First-principles data

## ordered CuIn0.5Ga0.5S2 [I-42m], (001) facet
r2SCAN meta-GGA results
remark: may be polar
specific surface energy: 1.3 J m-2

## Li2AuGa [F-43m]
Meep, on r2SCAN results
wire-grid PER at 193 nm: 10.6 dB
transmittance of the wire-grid polariser at a wavelength of 193 nm: 26 %

## CdZn2S3 [Cmc2_1]
r2SCANh results
average volume per atom: 21 Å³ per atom

## SrAs2O6 [P6_3/mcm]
r2SCAN, from the elastic constants results
polycrystalline longitudinal sound velocity: 6.50 km s⁻¹
polycrystalline transverse sound velocity: 3.56 km s⁻¹
elastic Debye temperature: 500 K

## Hf3Ag4 [I4/mmm]
r2SCAN meta-GGA results
shear modulus G: 55 GPa
Young's modulus of elasticity: 144 GPa

## Sc5Sn3 [P6_3/mcm]
r2SCAN meta-GGA results
average volume per atom: 23 Å³ per atom
observed: volume = 22.85 Å³/atom (diffraction)

## SrZn2O3 [Cmc2_1]
r2SCAN0 results
formation energy from the elements: -2.1 eV atom⁻¹

## HoCrTeO6 [P-31c]
r2SCAN+U results
remark: 4f levels left out
theoretical energy gap: 3.2 eV

## Ga2BiP [I-42d]
r2SCAN+rVV10 results
ρ: 6.30 g/cm3
energy relative to the most stable decomposition products: 57 meV atom⁻¹
cohesion energy: 3.24 eV atom⁻¹

## BaIrSi [P4/nmm]
Ziman's formula (on r2SCAN's electron-phonon coupling, with PBEsol's spin-orbit correction) results
r2SCAN phonon-limited temperature coefficient of resistivity α at room temperature with any correction for spin-orbit coupling: 0.362 % per K

## LaCu2In2 [C2/m], (310) facet
r2SCAN+rVV10 results
work function Φ: 3.9 eV

## In3AlP4 [P-43m]
phonons at Γ and the response to a field (r2SCAN+rVV10) results
relative permittivity εr (static, AMSET input): 11.6
effective polar phonon energy: 43 meV